[r²SCAN, harmonic] tetragonal ZnAl2Se4 (I-4): r2SCAN wavenumber of the lowest Γ-point optical phonon (negative when imaginary) = 85 cm-1, frequency of the top phonon branch at Γ at the r2SCAN level, ignoring LO-TO splitting = 378 cm-1, minimum r2SCAN phonon frequency at cell-doubling zone-boundary points (negative if imaginary) = 55 cm-1, r2SCAN most negative phonon frequency (0 if no imaginary modes) = 0 cm-1, highest r2SCAN phonon frequency = 399 cm-1, mean phonon wavenumber at the r²SCAN level = 196 cm-1
[r²SCAN, harmonic] hexagonal ScF3 (P6_322): r2SCAN wavenumber of the lowest Γ-point optical phonon (negative when imaginary) = 110 cm-1, frequency of the top phonon branch at Γ at the r2SCAN level, ignoring LO-TO splitting = 596 cm-1, minimum r2SCAN phonon frequency at cell-doubling zone-boundary points (negative if imaginary) = 51 cm-1, r2SCAN most negative phonon frequency (0 if no imaginary modes) = 0 cm-1, highest r2SCAN phonon frequency = 672 cm-1, mean phonon wavenumber at the r²SCAN level = 290 cm-1; vs measured: ScF3 (Pm-3m): highest zone-centre phonon = 520 cm⁻¹ (powder, infrared absorption band)
[r²SCAN, harmonic] CaSc2O4 (Pnma): r2SCAN wavenumber of the lowest Γ-point optical phonon (negative when imaginary) = 106 cm-1, frequency of the top phonon branch at Γ at the r2SCAN level, ignoring LO-TO splitting = 693 cm-1, minimum r2SCAN phonon frequency at cell-doubling zone-boundary points (negative if imaginary) = 66 cm-1, r2SCAN most negative phonon frequency (0 if no imaginary modes) = 0 cm-1, highest r2SCAN phonon frequency = 716 cm-1, mean phonon wavenumber at the r²SCAN level = 349 cm-1
[r²SCAN, harmonic] monoclinic Mg2VO4 (Cm): r2SCAN wavenumber of the lowest Γ-point optical phonon (negative when imaginary) = 103 cm-1, frequency of the top phonon branch at Γ at the r2SCAN level, ignoring LO-TO splitting = 1088 cm-1, minimum r2SCAN phonon frequency at cell-doubling zone-boundary points (negative if imaginary) = 35 cm-1, r2SCAN most negative phonon frequency (0 if no imaginary modes) = 0 cm-1, highest r2SCAN phonon frequency = 1088 cm-1, mean phonon wavenumber at the r²SCAN level = 398 cm-1
[r²SCAN, harmonic] orthorhombic Pd3Te2 (Cmcm): r2SCAN wavenumber of the lowest Γ-point optical phonon (negative when imaginary) = 41 cm-1, frequency of the top phonon branch at Γ at the r2SCAN level, ignoring LO-TO splitting = 177 cm-1, minimum r2SCAN phonon frequency at cell-doubling zone-boundary points (negative if imaginary) = 30 cm-1, r2SCAN most negative phonon frequency (0 if no imaginary modes) = 0 cm-1, highest r2SCAN phonon frequency = 178 cm-1, mean phonon wavenumber at the r²SCAN level = 103 cm-1
[r²SCAN+rVV10, harmonic] Tl2S (P63/mmc): r2SCAN wavenumber of the lowest Γ-point optical phonon (negative when imaginary) = 17 cm-1, frequency of the top phonon branch at Γ at the r2SCAN level, ignoring LO-TO splitting = 253 cm-1, minimum r2SCAN phonon frequency at cell-doubling zone-boundary points (negative if imaginary) = -29 cm-1, r2SCAN most negative phonon frequency (0 if no imaginary modes) = -29 cm-1, highest r2SCAN phonon frequency = 257 cm-1
[r²SCAN, harmonic] cubic SrI2 (Fm-3m): r2SCAN wavenumber of the lowest Γ-point optical phonon (negative when imaginary) = 83 cm-1, frequency of the top phonon branch at Γ at the r2SCAN level, ignoring LO-TO splitting = 84 cm-1, minimum r2SCAN phonon frequency at cell-doubling zone-boundary points (negative if imaginary) = -12 cm-1, r2SCAN most negative phonon frequency (0 if no imaginary modes) = -12 cm-1, highest r2SCAN phonon frequency = 133 cm-1
[r²SCAN, harmonic] delta-MoN (P63mc): r2SCAN wavenumber of the lowest Γ-point optical phonon (negative when imaginary) = -106 cm-1, frequency of the top phonon branch at Γ at the r2SCAN level, ignoring LO-TO splitting = 646 cm-1, minimum r2SCAN phonon frequency at cell-doubling zone-boundary points (negative if imaginary) = -69 cm-1, r2SCAN most negative phonon frequency (0 if no imaginary modes) = -106 cm-1, highest r2SCAN phonon frequency = 646 cm-1
[r²SCAN, harmonic] tetragonal NbO(PO4): r2SCAN wavenumber of the lowest Γ-point optical phonon (negative when imaginary) = 69 cm-1, frequency of the top phonon branch at Γ at the r2SCAN level, ignoring LO-TO splitting = 1171 cm-1, minimum r2SCAN phonon frequency at cell-doubling zone-boundary points (negative if imaginary) = 67 cm-1, r2SCAN most negative phonon frequency (0 if no imaginary modes) = 0 cm-1, highest r2SCAN phonon frequency = 1235 cm-1, mean phonon wavenumber at the r²SCAN level = 492 cm-1